{"formula": "orthorhombic BeCd3Se2Te2", "sg": "#42", "xc": "PBEsol+D3(BJ)", "remark": "doubtful: it includes the strain energy of another functional's geometry", "excess enthalpy over a mechanical mixture of P-4m2 Be2SeTe and P-4m2 Cd2SeTe [meV/atom]": 11.08}
{"formula": "hexagonal InBr2I", "sg": "#194", "xc": "PET-OMat-S (machine-learned potential)", "atomic volume [A^3/atom]": 48.6}
{"formula": "orthorhombic HfZr2TiN4", "sg": "#25", "xc": "mBEEF", "calculated band gap [eV]": 0.00}
{"formula": "triclinic Cu2InBTe3Se", "sg": "#1", "xc": "PET-MAD-S 1.6 (machine-learned potential)", "transverse sound velocity vt of the polycrystalline aggregate [km/s]": 2.164, "elastic Debye temperature θD [K]": 247.8}
{"formula": "tetragonal NbPd2", "sg": "#139", "xc": "r²SCAN+SOC", "atomic volume [A^3/atom]": 15.9}
{"formula": "tetragonal ScAuAg2", "sg": "#139", "xc": "hybrid DFT (HSE06)", "calculated band gap [eV]": 0.00}
{"formula": "ZrPtGe", "sg": "F-43m", "case": "-1.5% biaxial strain in the (001) plane", "xc": "r²SCAN-L", "E(ε) − E(0) [meV/atom]": 5.010, "half-trace of the in-plane stress tensor (compression negative) [GPa]": -2.684}
{"formula": "RhAl3", "sg": "P4/nmm", "xc": "PET-OMat-S (machine-learned potential)", "shear modulus (VRH average) [GPa]": 27.25, "polycrystalline Young's modulus (Hill) [GPa]": 75.48, "c11 [GPa]": 177.7, "c12 [GPa]": 57.80, "c13 [GPa]": 92.92, "c33 [GPa]": 143.6}
{"formula": "PdAl2", "sg": "Fm-3m", "xc": "MACE-MPA-0 (machine-learned potential)", "formation energy from the elements [eV atom⁻¹]": -0.62}
{"formula": "SiO2", "sg": "C2221", "case": "+1.2% shear strain between [100] and [010]", "xc": "DFT (PBEsol)", "E(ε) − E(0) [meV/atom]": 0.128, "shear stress component [GPa]": 0.276}
{"formula": "tetragonal SnHg2ZnS4", "sg": "#121", "xc": "DFT (r2SCAN)", "hole conductivity effective mass (directional harmonic mean) [mₑ]": 0.614}
{"formula": "Cd5S4Te", "sg": "R3m", "xc": "DFT-LDA", "c44 [GPa]": 12.16, "Poisson's ratio (Voigt–Reuss–Hill average)": 0.386, "longitudinal acoustic velocity (polycrystalline average) [km/s]": 3.973, "transverse sound velocity vt of the polycrystalline aggregate [km/s]": 1.713, "elastic Debye temperature θD [K]": 195.1}
{"formula": "Cd5SSe2Te2", "sg": "R3m", "xc": "PET-OMAD-S+D3(BJ) (machine-learned potential)", "atomic volume [A^3/atom]": 28.7}
{"formula": "akimotoite (MgSiO3)", "sg": "R-3", "xc": "PET-OMat-S (machine-learned potential)", "atomic volume [A^3/atom]": 9.1, "experiment": "volume = 8.75 Å³/atom (diffraction)"}
{"formula": "tetragonal HfTaGa", "sg": "#129", "xc": "DFT (r2SCAN)", "highest Γ-point phonon frequency of the simulation cell [1/cm]": 227.7}
{"formula": "Se4O9", "sg": "R-3", "case": "-2% biaxial strain in the (0001) plane", "xc": "HSE06+D3(BJ)", "calculated band gap [eV]": 3.32}
{"formula": "rhombohedral ordered Mg0.4Cd0.6S", "sg": "#166", "xc": "DFT (r2SCAN)", "lowest zone-center optical phonon frequency (negative if imaginary) [1/cm]": 55.64}
{"formula": "beta-CuAlO2", "xc": "SevenNet-0 (machine-learned potential)", "atomic volume [A^3/atom]": 11.5, "experiment": "CuAlO2 (R-3m): volume = 10.04 Å³/atom (diffraction)"}
{"formula": "tetragonal Hf2TaAu", "sg": "#123", "xc": "DFT (PBEsol)", "atomic volume [A^3/atom]": 19.1}
{"formula": "monoclinic Au2Al2SSe3", "sg": "#5", "xc": "DFT (r2SCAN)", "formation energy from the elements [eV atom⁻¹]": -0.64}
{"formula": "monoclinic Ta2NbSe6H3", "sg": "#8", "xc": "rev-vdW-DF2", "hole conductivity effective mass (directional harmonic mean) [mₑ]": 1.185, "excess enthalpy over a mechanical mixture of R3m TaSe2H and R3m NbSe2H [meV/atom]": -0.673}
{"formula": "orthorhombic In4As3Bi", "sg": "#38", "xc": "DFT (PBEsol)", "atomic volume [A^3/atom]": 30.5}
{"formula": "monoclinic Ta3Nb3As3Sb2P", "sg": "#5", "case": "biaxially strained by -1.5% in the (001) plane", "xc": "r²SCANh", "E(ε) − E(0) [meV/atom]": 10.49, "half-trace of the in-plane stress tensor (compression negative) [GPa]": -6.333}
{"formula": "monoclinic HgPb2I2Cl2", "sg": "#8", "xc": "DFT (r2SCAN)", "electron band mass [mₑ]": 0.32}